[HSE06 hybrid DFT] Hf1 N1 Nb2 [P4/nmm, tetragonal], ε_biax = +1% in the (001) plane: cell volume per atom = 15.2 Å³/atom
[r2SCAN meta-GGA] KTlInNbTe4 [I222]: cell volume per atom = 36.9 Å³/atom
[r2SCAN meta-GGA] Al1 B2 Ga1 P4 [Pm, monoclinic], ε_biax = -1.6% in the (100) plane: cell volume per atom = 15.5 Å³/atom
[PBE0] Mg2 S1 Se4 Zn3 [R3m, rhombohedral], ε_biax = -1.6% in the (10-10) plane: cell volume per atom = 23.2 Å³/atom
[PET-OMat-S (machine-learned potential)] Cd1 Mg1 Se2 Te1 Zn1 [Pm, monoclinic]: cell volume per atom = 28.9 Å³/atom
[r²SCAN+rVV10] NiCuAg3 [Cm], at 4 GPa: cell volume per atom = 14.1 Å³/atom
[HSE06 hybrid DFT] Ge1 Ir2 Pb1 [P-6m2, hexagonal]: cell volume per atom = 18.4 Å³/atom
[r2SCAN meta-GGA] As4 Be1 Hg1 Sn2 [I-42m, tetragonal]: cell volume per atom = 25.0 Å³/atom
[optB88-vdW] Cs3 F4 Tl1 [R3m, rhombohedral]: cell volume per atom = 25.1 Å³/atom
[LC-ωPBE] As3 In6 N1 P2 [P3m1, trigonal]: cell volume per atom = 23.9 Å³/atom
[AM05] Al1 B8 In2 Ta1 [P6/mmm, hexagonal]: cell volume per atom = 10.9 Å³/atom
[r2SCAN meta-GGA] Cu2 Mo1 Ti3 [P4/mmm, tetragonal]: cell volume per atom = 14.8 Å³/atom
[r2SCAN meta-GGA] SrNiF6 [R-3m]: cell volume per atom = 12.1 Å³/atom [expt.: volume = 12.02 Å³/atom (diffraction)]
[r2SCAN meta-GGA] ordered Al0.8Ga0.2N [Immm, orthorhombic]: cell volume per atom = 8.5 Å³/atom
[SG4] Ag2HgGeTe4 [I-4], -0.75% biaxial strain in the (001) plane: cell volume per atom = 31.1 Å³/atom
[MACE-MPA-0 (machine-learned potential)] Hg3 Pb1 S4 [I-42m, tetragonal]: cell volume per atom = 29.2 Å³/atom
[r²SCAN+rVV10] Ag5 Pd1 [P-62m, hexagonal]: cell volume per atom = 16.5 Å³/atom
[r2SCAN meta-GGA] Ag2 S4 Si1 Sr1 [I222, orthorhombic]: cell volume per atom = 22.0 Å³/atom
[r2SCAN meta-GGA] Ru1 Ti3 Zn4 [P4/mmm, tetragonal]: cell volume per atom = 14.9 Å³/atom
[r²SCAN+D3(BJ)+SOC] B2 Ta3 [P4/mbm, tetragonal]: cell volume per atom = 12.4 Å³/atom
[r²SCAN+D3(BJ)-ATM] perovskite LaYO3, under 3 GPa pressure: cell volume per atom = 14.9 Å³/atom
[rev-vdW-DF2] Hf2 In1 Nb2 [I4/mmm, tetragonal]: cell volume per atom = 20.3 Å³/atom
[PET-OMAD-S (machine-learned potential)] Ag1 In1 Te2 [R-3m, rhombohedral]: cell volume per atom = 26.1 Å³/atom [expt.: Ag1 In1 Te2 (I-42d): volume = 33.02 Å³/atom (diffraction)]
[DFT (PBEsol)] LaMg4Ge3 [P4/mmm]: cell volume per atom = 21.6 Å³/atom